rocksalt NbC (001) surface, 6.7 Å film / r²SCAN / work function 3.47 eV; vs experiment: NbC (Fm-3m): work function = 4.1 eV